First-principles data

Formula & Space group & System & expt. & Method & Remark & Result \\
\hline
Cr2BiTe6 & P-31m & spins ferromagnetic & - & DFT (PBEsol) & - & a 7.098 Å; unit-cell parameter c 5.646 Å; mass density 7.270 g/cm³; average nearest-neighbor distance 2.728 Å \\
Ag5Pd3Al & Imm2 & -1.2% biaxial strain in the (010) plane & - & r2SCAN meta-GGA & - & a 3.833 Å; b-axis length 8.892 Å; unit-cell parameter c 8.443 Å; mass density 10.22 g/cm³; average nearest-neighbor distance 2.719 Å; distance from aluminum to the closest atom in its first coordination shell 2.653 Å \\
Mn$_{3}$Ni & No. 139 & - & - & DFT (PBEsol) & - & a 3.500 Å; unit-cell parameter c 13.85 Å; mass density 8.750 g/cm³; average nearest-neighbor distance 2.443 Å \\
Sc4Co2NiZn & R-3m & +3% uniaxial strain along [1-100] & - & r2SCAN meta-GGA & - & a 4.565 Å; unit-cell parameter c 21.81 Å; mass density 5.447 g/cm³; average nearest-neighbor distance 2.677 Å; distance from nickel to the closest atom in its first coordination shell 2.662 Å; longest center-to-vertex distance in the Ni coordination polyhedron 2.794 Å \\
XeF$_{4}$ (xenon tetrafluoride) & No. 87 & - & XeF4 (monoclinic, P21/c): density 4.04 g/cm³ (X-ray diffraction) & HSE06+D3 & - & a 5.590 Å; mass density 4.033 g/cm³; average nearest-neighbor distance 1.949 Å; distance from fluorine to the closest atom in its first coordination shell 1.949 Å; longest center-to-vertex distance in the F coordination polyhedron 1.949 Å \\
Ta$_{5}$C$_{3}$P$_{2}$ & No. 166 & +3% uniaxial strain along [0001] & - & r2SCAN meta-GGA & - & a 3.201 Å; unit-cell parameter c 44.04 Å; mass density 12.79 g/cm³; average nearest-neighbor distance 2.297 Å; distance from phosphorus to the closest atom in its first coordination shell 2.566 Å; longest center-to-vertex distance in the P coordination polyhedron 2.574 Å \\
Sc$_{2}$Ru$_{4}$GaIn & No. 123 & - & - & r2SCAN meta-GGA & - & a 4.461 Å; unit-cell parameter c 6.305 Å; mass density 8.985 g/cm³; average nearest-neighbor distance 2.705 Å \\
La$_{4}$CuO$_{7}$ & No. 12 & at 5 GPa & - & r2SCAN meta-GGA & - & a 13.24 Å; b-axis length 4.013 Å; unit-cell parameter c 9.045 Å; mass density 6.936 g/cm³; average nearest-neighbor distance 2.180 Å; distance from lanthanum to the closest atom in its first coordination shell 2.260 Å \\
Pt$_{5}$SSe$_{8}$Te & No. 156 & +2% biaxial strain in the (0001) plane & - & r²SCAN+D3(BJ) & - & a 3.819 Å; unit-cell parameter c 24.85 Å; mass density 9.348 g/cm³; average nearest-neighbor distance 2.535 Å; distance from tellurium to the closest atom in its first coordination shell 2.624 Å; longest center-to-vertex distance in the Te coordination polyhedron 2.624 Å \\
Nb5Ru & P4/mmm & +1% biaxial strain in the (001) plane & - & r2SCAN meta-GGA & - & a 3.271 Å; unit-cell parameter c 9.729 Å; mass density 9.020 g/cm³; average nearest-neighbor distance 2.814 Å; distance from ruthenium to the closest atom in its first coordination shell 2.789 Å; longest center-to-vertex distance in the Ru coordination polyhedron 2.789 Å \\
Ru$_{3}$Co$_{2}$ & No. 139 & +2.4% uniaxial strain along [001] & - & DFT (PBEsol) & - & a 2.596 Å; unit-cell parameter c 18.22 Å; mass density 11.39 g/cm³; average nearest-neighbor distance 2.528 Å; distance from cobalt to the closest atom in its first coordination shell 2.458 Å; longest center-to-vertex distance in the Co coordination polyhedron 2.596 Å \\
AgC$_{2}$N$_{3}$ (silver dicyanamide) & No. 62 & - & a = 16.133, b = 3.612, c = 5.983 Å (diffraction, on the paper's own axes) & r2SCAN meta-GGA & - & a 16.08 Å; b-axis length 3.501 Å; unit-cell parameter c 6.207 Å; mass density 3.306 g/cm³; average nearest-neighbor distance 1.339 Å \\
CBr3F & Pnma & at 3 GPa & CBr3F (Pnma): a = 8.493, b = 9.644, c = 6.227 Å (1.5 K, powder neutron diffraction, on the paper's own axes) & r²SCAN+D3(BJ) & - & a 7.815 Å; b-axis length 9.171 Å; unit-cell parameter c 6.074 Å; mass density 4.131 g/cm³; average nearest-neighbor distance 1.693 Å; distance from fluorine to the closest atom in its first coordination shell 1.340 Å \\
C$_{4}$H$_{6}$O$_{2}$ & No. 43 & - & - & r²SCAN+D3(BJ) & doubtful & a 7.552 Å; unit-cell parameter c 4.236 Å \\
HgI (mercurous iodide) & No. 139 & -1% biaxial strain in the (001) plane & unstrained HgI (moschelite, I4/mmm): density 7.75 g/cm³ (X-ray density from cell); unstrained HgI (tetragonal, I4/mmm): a = 4.92, c = 11.61 Å & HSE06+D3 & - & a 4.997 Å; unit-cell parameter c 11.72 Å; mass density 7.436 g/cm³; average nearest-neighbor distance 2.683 Å; distance from mercury to the closest atom in its first coordination shell 2.626 Å; longest center-to-vertex distance in the Hg coordination polyhedron 2.740 Å \\
wurtzite cadmium oxide & - & - & CdO (halite structure, Fm-3m): density 8.24 g/cm³ (calculated from X-ray cell) & DFT (PBEsol) & - & a 3.635 Å; unit-cell parameter c 5.669 Å; mass density 6.574 g/cm³; average nearest-neighbor distance 2.189 Å; distance from oxygen to the closest atom in its first coordination shell 2.189 Å; longest center-to-vertex distance in the O coordination polyhedron 2.213 Å \\
FrCsAu6Se4 & C2/m & - & - & HSE06 hybrid DFT & - & a 16.16 Å; b-axis length 6.452 Å; unit-cell parameter c 11.53 Å; mass density 7.343 g/cm³; average nearest-neighbor distance 2.693 Å; lattice angle β of the conventional cell 135.8 ° \\
PtGe$_{6}$S$_{2}$Se$_{5}$ & No. 12 & at 1 GPa & - & DFT (PBEsol) & - & a 12.83 Å; b-axis length 3.803 Å; unit-cell parameter c 11.75 Å; mass density 6.394 g/cm³; average nearest-neighbor distance 2.558 Å; distance from germanium to the closest atom in its first coordination shell 2.555 Å \\
LiYbPb & No. 187 & - & a = 4.918, c = 10.921 Å (293 K, diffraction) & r2SCAN meta-GGA & - & a 4.885 Å; unit-cell parameter c 10.72 Å; mass density 8.705 g/cm³; average nearest-neighbor distance 2.965 Å \\
IrRhGe$_{4}$ & No. 123 & - & - & r2SCAN meta-GGA & - & a 4.163 Å; unit-cell parameter c 5.932 Å; mass density 9.460 g/cm³; average nearest-neighbor distance 2.553 Å \\
RuTi2O6 & P312 & -1.5% biaxial strain in the (0001) plane & - & r2SCAN meta-GGA & - & a 4.854 Å; unit-cell parameter c 4.500 Å; mass density 5.295 g/cm³; average nearest-neighbor distance 1.961 Å; distance from ruthenium to the closest atom in its first coordination shell 1.975 Å; longest center-to-vertex distance in the Ru coordination polyhedron 1.975 Å \\
Gd2S3-type yttrium oxide & - & - & Y2O3 (Ia-3): density 5.01 g/cm³ (298 K) & HSE06 hybrid DFT & - & a 5.951 Å; b-axis length 3.304 Å; unit-cell parameter c 12.93 Å; mass density 5.899 g/cm³; average nearest-neighbor distance 2.257 Å; distance from oxygen to the closest atom in its first coordination shell 2.213 Å \\
Co5NiCu & I4mm & - & - & DFT (PBEsol) & - & a 2.448 Å; unit-cell parameter c 24.61 Å; mass density 9.390 g/cm³; average nearest-neighbor distance 2.433 Å \\
SOI$_{2}$ & No. 14 & at 1 GPa & - & rev-vdW-DF2 & - & a 9.022 Å; b-axis length 6.244 Å; unit-cell parameter c 8.041 Å; mass density 4.472 g/cm³; average nearest-neighbor distance 2.035 Å; mean first-shell distance at the I site 2.585 Å \\